Calculations on a vanadium dopant on a titanium site in a sheet of titanium diselenide (1 in 12) with MACE-MPA-0 (machine-learned potential) yield an energy of substitution of 1.28 eV.
Calculations on a film with its surfaces parallel to the (001) planes of CoNiGeSi (about 9 Å thick (on the ordered crystal's own axes)) with DFT-r2SCAN yield an electronic density of states near the Fermi level (within about 0.2 eV) of 0.423 states/eV per atom.
With rigid-ion Morse (force field), we obtain for GeSiO4 (F222, No. 22) a cell volume per atom of 15.4 Å³ per atom.
With optB88-vdW, we obtain for a (001)-oriented Ruddlesden-Popper barium orthoplumbate surface (19.9 Å film) an electron affinity of 2.37 eV.
Calculations on a free-standing 2D crystal of ZrSn3Se8 (P-3m1, No. 164) (1 layer) with PBE+D3(BJ) yield a calculated VBM–CBM gap of 0.24 eV.
With DFT-PBEsol, we obtain for Zn substituting for Ga in Li2Ga (Cmcm) (1 in 12) an electronic density of states near the Fermi level (within about 0.4 eV) of 0.261 states/eV per atom.
With PBE+D3, we obtain for Na2BrCl (P4/mmm, No. 123) (remark: doubtful: it includes the strain energy of another functional's geometry) a formation energy from the elements of -1.90 eV atom⁻¹.
Calculations on a film with its surfaces parallel to the (11-20) planes of InGaN2 (about 8 Å thick (on the ordered crystal's own axes), with Y for the outermost In) with DFT (LDA) yield an ionization potential of 3.98 eV.
With DFT-PBEsol, we obtain for a film with its surfaces parallel to the (001) planes of FeMoSi2 (about 9 Å thick (on the ordered crystal's own axes), with Ta for the outermost Mo) a calculated VBM–CBM gap of 0.00 eV.
With GLLB-SC, we obtain for PtAsF (P3m1, No. 156) a harmonic mean of the directional hole effective masses of 0.478 m_0.
Calculations on a free-standing 2D crystal of TaSeTe (R3m, No. 160) (1 layer) with DFT-PBEsol (remark: doubtful) yield a WF of 5.30 eV.
Calculations on MoFeP (Pnma) with MACE-MPA-0 (machine-learned potential) yield a formation energy from the elements of -0.62 eV atom⁻¹.
Calculations on an indium dopant on a copper site (In_Cu) in CuAl (P-6m2, No. 187) (1 in 18) with DFT-PBE (remark: doubtful) yield an energy of substitution of 1.84 eV.
With DFT-PBE, we obtain for InGa3P4 (P3m1, No. 156) a lattice parameter a of 3.960 angstrom, a c-axis lattice parameter of 13.09 angstrom, a volumetric mass density of 4.184 g/cm³, an average distance from each atom to its closest neighbor of 2.408 angstrom and a shortest interatomic distance of 2.380 angstrom.
Calculations on a neutral Y vacancy in YSc2InN4 (I-4m2) (32-atom cell, from the pure elements) with DFT-PBE yield a formation energy of 8.59 eV.
Calculations on ScAl2N3 (Cc, No. 9) with MACE-MPA-0 (machine-learned potential) yield a cell volume per atom of 11.5 Å³ per atom.
Experiment gives MnGa4 (Im-3m) an ordered moment of 0.8 μB (cubic PtHg4 type, for Mn, 1.5 K, neutron powder diffraction). With DFT-PBE, we obtain for MnGa4 (Im-3m, No. 229) an electronic density of states near the Fermi level (within about 0.4 eV) of 0.349 states/eV per atom and a maximum spin magnetic moment on a single atom of 1.212 μB.
Calculations on the (010) surface of Ta2W2Mo (Cm) (4.5 Å film) with LDA+SOC yield a WF of 4.79 eV.
Calculations on Mg2TeSe (R-3m) with DFT-PBEsol yield a cell volume per atom of 22.9 Å³ per atom.
Measurements on Se (hexagonal, P3121) find a band gap of 1.77 eV. Calculations on selenium (C2, No. 5) with DFT-PBE yield a calculated VBM–CBM gap of 1.04 eV.
Calculations on a neutral selenium vacancy (V_Se) (site 2 of 3) in ZrPtSe3Te (P3m1, No. 156) (24-atom cell, from the pure elements) with LAK (remark: doubtful: it includes the strain energy of another functional's geometry) yield a formation energy of 1.05 eV.
Calculations on the (001) surface of BaSn (Cmcm) (14.2 Å film) with MS2 (remark: doubtful: it includes the strain energy of another functional's geometry) yield a surface energy γ of 0.56 J m-2.
Calculations on Hf4TiC5 (R-3m, No. 166) with SCAN (remark: doubtful: it includes the strain energy of another functional's geometry) yield a formation energy from the elements of -1.07 eV atom⁻¹.
Calculations on CuGaSSe (Cc, No. 9) with DFT-PBEsol yield a shortest interatomic distance of 2.252 angstrom.